ordered CdTe$_{0.5}$S$_{0.5}$ (space group R3m, rhombohedral) by r2SCAN+rVV10 -> lattice thermal conductivity κ$_a$ at 300 K from r2SCAN BTE calculations 3.72 W/mK, b-axis lattice thermal conductivity at 300 K from the Boltzmann transport equation with r2SCAN 3.72 W/mK, c-axis lattice thermal conductivity at 300 K from the Boltzmann transport equation with r2SCAN 3.24 W/mK, MFP below which phonons contribute 50% of κ$_{lat}$ at 300 K (r²SCAN, BTE) 55.2 nm, mean κ$_{lat}$ at 300 K with no phonon–isotope scattering (r2SCAN phonon BTE) 3.61 W/mK, 4ph scattering rate Γ$_{4ph}$ normalised by the total rate for heat-carrying modes at 300 K (BTE with r2SCAN force constants) 33.9 %
Mg1 Se4 Y2 (space group Fd-3m, cubic) by r²SCAN -> lattice thermal conductivity κ$_a$ at 300 K from r2SCAN BTE calculations 5.96 W/mK, b-axis lattice thermal conductivity at 300 K from the Boltzmann transport equation with r2SCAN 5.96 W/mK, c-axis lattice thermal conductivity at 300 K from the Boltzmann transport equation with r2SCAN 5.96 W/mK, MFP below which phonons contribute 50% of κ$_{lat}$ at 300 K (r²SCAN, BTE) 94.7 nm, mean κ$_{lat}$ at 300 K with no phonon–isotope scattering (r2SCAN phonon BTE) 6.04 W/mK, 4ph scattering rate Γ$_{4ph}$ normalised by the total rate for heat-carrying modes at 300 K (BTE with r2SCAN force constants) 9.3 %
In2 Mg1 Te4 (space group I-4, tetragonal) by r2SCAN+rVV10 -> lattice thermal conductivity κ$_a$ at 300 K from r2SCAN BTE calculations 2.62 W/mK, b-axis lattice thermal conductivity at 300 K from the Boltzmann transport equation with r2SCAN 2.62 W/mK, c-axis lattice thermal conductivity at 300 K from the Boltzmann transport equation with r2SCAN 3.17 W/mK, MFP below which phonons contribute 50% of κ$_{lat}$ at 300 K (r²SCAN, BTE) 62.7 nm, mean κ$_{lat}$ at 300 K with no phonon–isotope scattering (r2SCAN phonon BTE) 2.84 W/mK, 4ph scattering rate Γ$_{4ph}$ normalised by the total rate for heat-carrying modes at 300 K (BTE with r2SCAN force constants) 11.1 %
CuAu-I ordered In$_{0.5}$Ga$_{0.5}$As by r2SCAN+rVV10 -> lattice thermal conductivity κ$_a$ at 300 K from r2SCAN BTE calculations 21.80 W/mK, b-axis lattice thermal conductivity at 300 K from the Boltzmann transport equation with r2SCAN 21.80 W/mK, c-axis lattice thermal conductivity at 300 K from the Boltzmann transport equation with r2SCAN 19.13 W/mK, MFP below which phonons contribute 50% of κ$_{lat}$ at 300 K (r²SCAN, BTE) 228.9 nm, mean κ$_{lat}$ at 300 K with no phonon–isotope scattering (r2SCAN phonon BTE) 21.02 W/mK, 4ph scattering rate Γ$_{4ph}$ normalised by the total rate for heat-carrying modes at 300 K (BTE with r2SCAN force constants) 12.3 %; vs observed: In0.5Ga0.5As (alloy, F-43m): thermal conductivity = 0.05 W/(cm K) (polycrystal, lattice part, minimum of the alloy series)
Ca3 O6 U1 (space group R-3, rhombohedral) by r²SCAN -> lattice thermal conductivity κ$_a$ at 300 K from r2SCAN BTE calculations 6.32 W/mK, b-axis lattice thermal conductivity at 300 K from the Boltzmann transport equation with r2SCAN 6.32 W/mK, c-axis lattice thermal conductivity at 300 K from the Boltzmann transport equation with r2SCAN 6.03 W/mK, MFP below which phonons contribute 50% of κ$_{lat}$ at 300 K (r²SCAN, BTE) 55.2 nm, mean κ$_{lat}$ at 300 K with no phonon–isotope scattering (r2SCAN phonon BTE) 6.24 W/mK, 4ph scattering rate Γ$_{4ph}$ normalised by the total rate for heat-carrying modes at 300 K (BTE with r2SCAN force constants) 3.1 %
Cu2ZnSnS4 (space group Pmn21) by r²SCAN -> lattice thermal conductivity κ$_a$ at 300 K from r2SCAN BTE calculations 9.47 W/mK, b-axis lattice thermal conductivity at 300 K from the Boltzmann transport equation with r2SCAN 8.14 W/mK, c-axis lattice thermal conductivity at 300 K from the Boltzmann transport equation with r2SCAN 9.19 W/mK, MFP below which phonons contribute 50% of κ$_{lat}$ at 300 K (r²SCAN, BTE) 191.7 nm, mean κ$_{lat}$ at 300 K with no phonon–isotope scattering (r2SCAN phonon BTE) 9.04 W/mK, 4ph scattering rate Γ$_{4ph}$ normalised by the total rate for heat-carrying modes at 300 K (BTE with r2SCAN force constants) 17.0 %; vs observed: Cu2ZnSnS4 (I-4): thermal conductivity = 5.1 W/(m K) (single crystal, 295 K, 3-omega method), thermal conductivity = 4.72 W/(m K) (300 K)
F5 Ga1 Mg1 (space group C222$_1$, orthorhombic) by r²SCAN -> lattice thermal conductivity κ$_a$ at 300 K from r2SCAN BTE calculations 5.63 W/mK, b-axis lattice thermal conductivity at 300 K from the Boltzmann transport equation with r2SCAN 5.26 W/mK, c-axis lattice thermal conductivity at 300 K from the Boltzmann transport equation with r2SCAN 6.96 W/mK, MFP below which phonons contribute 50% of κ$_{lat}$ at 300 K (r²SCAN, BTE) 37.4 nm, mean κ$_{lat}$ at 300 K with no phonon–isotope scattering (r2SCAN phonon BTE) 5.97 W/mK, 4ph scattering rate Γ$_{4ph}$ normalised by the total rate for heat-carrying modes at 300 K (BTE with r2SCAN force constants) 5.7 %
Hg1 N2 W1 (space group P6$_3$/mmc, hexagonal) by r²SCAN (remark: without scattering by electrons; metallic, and in good metals electrons carry most of the heat; the lattice part leaves out scattering by electrons, so may be too high) -> lattice thermal conductivity κ$_a$ at 300 K from r2SCAN BTE calculations 75.66 W/mK, b-axis lattice thermal conductivity at 300 K from the Boltzmann transport equation with r2SCAN 75.66 W/mK, c-axis lattice thermal conductivity at 300 K from the Boltzmann transport equation with r2SCAN 35.42 W/mK, mean κ$_{lat}$ at 300 K with no phonon–isotope scattering (r2SCAN phonon BTE) 67.90 W/mK, κ$_L$ along the highest-κ direction at 300 K (r2SCAN, BTE) 75.66 W/mK
Al1 Ca3 N3 (space group P2$_1$/c, monoclinic) by r²SCAN -> lattice thermal conductivity κ$_a$ at 300 K from r2SCAN BTE calculations 3.32 W/mK, b-axis lattice thermal conductivity at 300 K from the Boltzmann transport equation with r2SCAN 3.23 W/mK, c-axis lattice thermal conductivity at 300 K from the Boltzmann transport equation with r2SCAN 3.43 W/mK, MFP below which phonons contribute 50% of κ$_{lat}$ at 300 K (r²SCAN, BTE) 19.3 nm, mean κ$_{lat}$ at 300 K with no phonon–isotope scattering (r2SCAN phonon BTE) 3.33 W/mK, 4ph scattering rate Γ$_{4ph}$ normalised by the total rate for heat-carrying modes at 300 K (BTE with r2SCAN force constants) 9.2 %
ordered Cd$_{0.2}$Zn$_{0.8}$Se$_{0.8}$S$_{0.2}$ (space group Imm2, orthorhombic) by r²SCAN -> lattice thermal conductivity κ$_a$ at 300 K from r2SCAN BTE calculations 11.04 W/mK, b-axis lattice thermal conductivity at 300 K from the Boltzmann transport equation with r2SCAN 8.23 W/mK, c-axis lattice thermal conductivity at 300 K from the Boltzmann transport equation with r2SCAN 9.35 W/mK, MFP below which phonons contribute 50% of κ$_{lat}$ at 300 K (r²SCAN, BTE) 197.1 nm, mean κ$_{lat}$ at 300 K with no phonon–isotope scattering (r2SCAN phonon BTE) 9.84 W/mK, 4ph scattering rate Γ$_{4ph}$ normalised by the total rate for heat-carrying modes at 300 K (BTE with r2SCAN force constants) 16.5 %
Ba1 Mn1 O6 Te1 (space group P312, trigonal) by r²SCAN (remark: without scattering by spins) -> lattice thermal conductivity κ$_a$ at 300 K from r2SCAN BTE calculations 9.81 W/mK, b-axis lattice thermal conductivity at 300 K from the Boltzmann transport equation with r2SCAN 9.81 W/mK, c-axis lattice thermal conductivity at 300 K from the Boltzmann transport equation with r2SCAN 4.98 W/mK, mean κ$_{lat}$ at 300 K with no phonon–isotope scattering (r2SCAN phonon BTE) 8.29 W/mK, κ$_L$ along the highest-κ direction at 300 K (r2SCAN, BTE) 9.81 W/mK
Ca1 Te4 Y2 (space group P2/m, monoclinic) by r²SCAN -> lattice thermal conductivity κ$_a$ at 300 K from r2SCAN BTE calculations 3.43 W/mK, b-axis lattice thermal conductivity at 300 K from the Boltzmann transport equation with r2SCAN 4.18 W/mK, c-axis lattice thermal conductivity at 300 K from the Boltzmann transport equation with r2SCAN 2.44 W/mK, MFP below which phonons contribute 50% of κ$_{lat}$ at 300 K (r²SCAN, BTE) 25.0 nm, mean κ$_{lat}$ at 300 K with no phonon–isotope scattering (r2SCAN phonon BTE) 3.29 W/mK, 4ph scattering rate Γ$_{4ph}$ normalised by the total rate for heat-carrying modes at 300 K (BTE with r2SCAN force constants) 7.3 %
scheelite-type KTcO$_4$ by r²SCAN -> lattice thermal conductivity κ$_a$ at 300 K from r2SCAN BTE calculations 0.91 W/mK, b-axis lattice thermal conductivity at 300 K from the Boltzmann transport equation with r2SCAN 0.91 W/mK, c-axis lattice thermal conductivity at 300 K from the Boltzmann transport equation with r2SCAN 0.89 W/mK, MFP below which phonons contribute 50% of κ$_{lat}$ at 300 K (r²SCAN, BTE) 6.7 nm, mean κ$_{lat}$ at 300 K with no phonon–isotope scattering (r2SCAN phonon BTE) 0.91 W/mK, 4ph scattering rate Γ$_{4ph}$ normalised by the total rate for heat-carrying modes at 300 K (BTE with r2SCAN force constants) 25.7 %
O5 Ta2 (space group Pmmn, orthorhombic) by r²SCAN -> lattice thermal conductivity κ$_a$ at 300 K from r2SCAN BTE calculations 10.15 W/mK, b-axis lattice thermal conductivity at 300 K from the Boltzmann transport equation with r2SCAN 4.78 W/mK, c-axis lattice thermal conductivity at 300 K from the Boltzmann transport equation with r2SCAN 17.62 W/mK, mean κ$_{lat}$ at 300 K with no phonon–isotope scattering (r2SCAN phonon BTE) 10.86 W/mK, 4ph scattering rate Γ$_{4ph}$ normalised by the total rate for heat-carrying modes at 300 K (BTE with r2SCAN force constants) 10.3 %, κ$_L$ along the highest-κ direction at 300 K (r2SCAN, BTE) 17.62 W/mK; vs observed: O5 Ta2 (phase not stated): thermal conductivity = 0.12 W/(m K) (cross-plane, 0.5-2.0 um sputtered film on silicon)
Cu2 Se2 Si1 Te2 Zn1 (space group Fmm2, orthorhombic) by r2SCAN+rVV10 -> lattice thermal conductivity κ$_a$ at 300 K from r2SCAN BTE calculations 5.73 W/mK, b-axis lattice thermal conductivity at 300 K from the Boltzmann transport equation with r2SCAN 6.55 W/mK, c-axis lattice thermal conductivity at 300 K from the Boltzmann transport equation with r2SCAN 5.38 W/mK, MFP below which phonons contribute 50% of κ$_{lat}$ at 300 K (r²SCAN, BTE) 109.5 nm, mean κ$_{lat}$ at 300 K with no phonon–isotope scattering (r2SCAN phonon BTE) 5.98 W/mK, 4ph scattering rate Γ$_{4ph}$ normalised by the total rate for heat-carrying modes at 300 K (BTE with r2SCAN force constants) 13.8 %
MgCdSn2P4 (space group I-4) by r2SCAN+rVV10 -> lattice thermal conductivity κ$_a$ at 300 K from r2SCAN BTE calculations 14.52 W/mK, b-axis lattice thermal conductivity at 300 K from the Boltzmann transport equation with r2SCAN 14.52 W/mK, c-axis lattice thermal conductivity at 300 K from the Boltzmann transport equation with r2SCAN 14.65 W/mK, MFP below which phonons contribute 50% of κ$_{lat}$ at 300 K (r²SCAN, BTE) 310.0 nm, mean κ$_{lat}$ at 300 K with no phonon–isotope scattering (r2SCAN phonon BTE) 15.34 W/mK, four-phonon contribution to the total scattering rate of heat-carrying phonons at 300 K (dispersion-corrected r2SCAN) 14.7 %